Computed values

MgAs2Te4 in No. 166 by HSE06+D3 → computed E_g 0.74 eV
Zr5NCl3 in No. 164 by r2SCAN, from the Fermi surface → direction-averaged plasma frequency 1.65 eV
Sc3RuC4 in No. 71, no spin by r²SCAN → average volume per atom 11.5 Å³ per atom; vs lab value: Sc3RuC4 (Immm): volume = 11.51 Å³/atom (293 K, diffraction)
RbScTi2O6 in No. 11 by PBE0 → computed direct gap E_g^dir 5.77 eV, theoretical density 3.52 g/cm^3
NaGeTaO5 (20-1) in No. 15 by r2SCAN+rVV10 → surface energy 1.22 J/m2
CuTi3S6 (2-1-13) in No. 148 by r²SCAN → surface energy 0.44 J/m2
Ca2ZrN2 in No. 166 by r2SCAN+rVV10 → magnetization M 0.00 μB/atom
ordered Na1.5Li1.5As in No. 64, temperature: 300 by Boltzmann equation in PET-MAD, on a structure that the potential relaxed and DFT didn't → mean lattice thermal conductivity κ_L at room temperature (BTE, machine learning potential) 0.86 W m⁻¹ K⁻¹, BTE-calculated κ_latt in the direction of easiest heat flow at room temperature (ML interatomic potential) 0.94 W m⁻¹ K⁻¹, LTC in the most thermally resistive direction at room temperature from the phonon Boltzmann equation with MLIP force constants 0.77 W m⁻¹ K⁻¹, ratio of maximum to minimum directional lattice thermal conductivity at room temperature from the Boltzmann transport equation with a machine learning interatomic potential 1.22, Tr(κ_L)/3 of the isotope-pure crystal at room temperature from the phonon Boltzmann equation with an ML interatomic potential 0.87 W m⁻¹ K⁻¹, mean relative phonon linewidth at room temperature (BTE, machine-learning potential) 6.50 %
α-yttrium dicarbide by r²SCAN → ΔE_f -0.35 eV/atom; vs lab value: formation enthalpy = -27 kcal/mol (298 K)
Mg4VS5 in I4/m by r2SCAN+rVV10 → magnetization M 0.00 μB/atom
YW2Si2C in No. 123 by r2SCAN, intrinsic part, bands filled at 300 K → spin-Hall conductivity (SHC) at the r²SCAN level -413 ħ/e S/cm, r2SCAN spin Hall conductivity with spin polarization parallel to the spin current 165 ħ/e S/cm
Mg10N in No. 164 by r²SCAN → theoretical density 1.89 g/cm^3, E_hull (compound itself excluded from the hull) 37 meV per atom, E_coh 2.16 eV/atom, Fermi-level density of states 0.28 per eV per atom